formula  space group  system  experiment  method  remark  result
K3AuSeS  R3c  -  -  DFT-PBEsol  -  mean electronic relative permittivity 3.728; long-wavelength refractive index (mean over directions) 1.931; birefringence (extraordinary less ordinary index) 0.379
triclinic NaAlSnTe₃Se  P1, #1  -  -  DFT (r2SCAN)  -  mean electronic relative permittivity 6.157; long-wavelength refractive index (mean over directions) 2.481
beta-Ga2O3  C2/m  +1.5% biaxial strain in the (010) plane  unstrained Ga2O3 (C2/m): refractive index 1.84 (single crystal, at 980 nm, lower of two values); unstrained Ga2O3 (β, C2/m): electronic permittivity 3.6  r2SCAN+D3(BJ)-ATM  -  mean electronic relative permittivity 3.812; long-wavelength refractive index (mean over directions) 1.952
ScSO  Cm  -  -  DFT-PBEsol  -  mean electronic relative permittivity 7.357; long-wavelength refractive index (mean over directions) 2.712
rhombohedral Rb₂TiCl₆  R3̄, #148  lattice parameters set to Rb₂ZrCl₆ values  -  SG4  -  mean electronic relative permittivity 3.150; long-wavelength refractive index (mean over directions) 1.775; birefringence (extraordinary less ordinary index) 0.001
Sc2SiGeO7  Cm  -  -  r2SCAN+D3(BJ)-ATM  -  mean electronic relative permittivity 3.448; long-wavelength refractive index (mean over directions) 1.857
rhombohedral Ga₃PO₇  R3m, #160  -  -  DFT (r2SCAN)  -  mean electronic relative permittivity 3.209; long-wavelength refractive index (mean over directions) 1.792; birefringence (extraordinary less ordinary index) 0.015
YCuO2  C2/m  -  -  DFT (r2SCAN)  -  mean electronic relative permittivity 4.633; long-wavelength refractive index (mean over directions) 2.152
monoclinic Ca₂Ga₂Al₂Se₇S  Pm, #6  -  -  DFT (r2SCAN)  -  mean electronic relative permittivity 5.318; long-wavelength refractive index (mean over directions) 2.306
trigonal CsTlZrF₆  P312, #149  -  -  AM05  -  mean electronic relative permittivity 2.195; long-wavelength refractive index (mean over directions) 1.482; birefringence (extraordinary less ordinary index) -0.092
thortveitite-type Sc2Ge2O7  C2/m  -  refractive index 1.847  DFT (r2SCAN)  -  mean electronic relative permittivity 3.576; long-wavelength refractive index (mean over directions) 1.891
monoclinic K₂PBr₅  C2, #5  -  -  DFT (r2SCAN)  -  mean electronic relative permittivity 2.907; long-wavelength refractive index (mean over directions) 1.705
CsNa4H5  C2/m  -  -  DFT-PBEsol  -  mean electronic relative permittivity 3.251; long-wavelength refractive index (mean over directions) 1.803
orthorhombic MoW₂N₆  C222, #21  at p = 1.5 GPa  -  DFT-PBEsol  doubtful  mean electronic relative permittivity 11.72; long-wavelength refractive index (mean over directions) 3.424
orthorhombic BeCdSSe  Pmc2₁, #26  -  -  AM05+U  -  mean electronic relative permittivity 6.297; long-wavelength refractive index (mean over directions) 2.509
orthorhombic ZnGeN2  Pna21  +2% uniaxial strain along [100]  ZnGeN2 (Pna21): refractive index 2.34 (film, at 632.8 nm, in the basal plane, TM guided mode, assumed to be n_y)  SG4  -  mean electronic relative permittivity 6.112; long-wavelength refractive index (mean over directions) 2.472
monoclinic Mg₂Hg₂ZnS₅  Cm, #8  -  -  r2SCAN+D3(BJ)-ATM  -  mean electronic relative permittivity 5.606; long-wavelength refractive index (mean over directions) 2.368
Cd3S2Se  R3m  -  -  DFT (r2SCAN)  doubtful  mean electronic relative permittivity 5.779; long-wavelength refractive index (mean over directions) 2.404
tetragonal LiAgGa₂Se₄  I4̄2m, #121  lattice parameters set to LiAgGa₂S₄ values  -  r2SCAN+D3(BJ)  -  mean electronic relative permittivity 6.458; long-wavelength refractive index (mean over directions) 2.541
cubic LuF₃  Pm3̄m, #221  starting from the Pm-3m structure  LuF3 (Pnma): electronic permittivity 2.367 (along b, 295 K, polarized infrared reflectance), refractive index 1.525 (at 589 nm)  DFT-PBEsol  -  mean electronic relative permittivity 2.036; long-wavelength refractive index (mean over directions) 1.427; birefringence (extraordinary less ordinary index) 0.000
monoclinic CaSb₂O₆  C2/m, #12  -  -  DFT (r2SCAN)  -  mean electronic relative permittivity 3.472; long-wavelength refractive index (mean over directions) 1.863
zinc-blende MgSe  F-43m  -1.2% biaxial strain in the (111) plane  unstrained MgSe (halite type, Fm-3m): refractive index 2.48 (at 589 nm); unstrained MgSe (rock-salt, Fm-3m): electronic permittivity 5.95  r2SCAN+D3(BJ)  -  mean electronic relative permittivity 4.251; long-wavelength refractive index (mean over directions) 2.062; birefringence (extraordinary less ordinary index) 0.005
orthorhombic Cs₂K₂NaLi₃Te₄  Fmm2, #42  -  -  DFT-PBEsol  -  mean electronic relative permittivity 4.614; long-wavelength refractive index (mean over directions) 2.148
AlSb  F-43m  -  electronic permittivity 10.2 (optical dielectric constant), refractive index 3.18  DFT (r2SCAN)  -  mean electronic relative permittivity 10.21; long-wavelength refractive index (mean over directions) 3.195; birefringence (extraordinary less ordinary index) 0.000
RbNaCdTe2  I-4m2  -  -  DFT (r2SCAN)  -  mean electronic relative permittivity 5.335; long-wavelength refractive index (mean over directions) 2.310
cubic Li₈Po₃Te  Pm3̄m, #221  -  -  DFT (r2SCAN)  -  mean electronic relative permittivity 5.088; long-wavelength refractive index (mean over directions) 2.256; birefringence (extraordinary less ordinary index) 0.000
orthorhombic SrMg₂Ti₂O₇  Imm2, #44  -  -  DFT-PBEsol  -  mean electronic relative permittivity 5.001; long-wavelength refractive index (mean over directions) 2.236
monoclinic Be₂Zn₂Te₃S  Cm, #8  -  -  DFT (r2SCAN)  -  mean electronic relative permittivity 7.026; long-wavelength refractive index (mean over directions) 2.651
TlInSeCl6  I-4  -0.8% uniaxial strain along [001]  -  DFT (r2SCAN)  -  mean electronic relative permittivity 4.522; long-wavelength refractive index (mean over directions) 2.127
orthorhombic BaO₂  Cmcm, #63  under uniaxial strain of -2.4% in the [010] direction  unstrained BaO2 (I4/mmm): refractive index 1.85 (at 589 nm, greatest principal value)  DFT (LDA)  -  mean electronic relative permittivity 3.234; long-wavelength refractive index (mean over directions) 1.798
hexagonal BaCdOPo  P6₃mc, #186  (101̄0) biaxial strain, ε = +1.5%  -  DFT (r2SCAN)  doubtful  mean electronic relative permittivity 6.436; long-wavelength refractive index (mean over directions) 2.537
monoclinic Mg₄PAsI₂  P2/m, #10  -  -  DFT (r2SCAN)  doubtful  mean electronic relative permittivity 6.586; long-wavelength refractive index (mean over directions) 2.566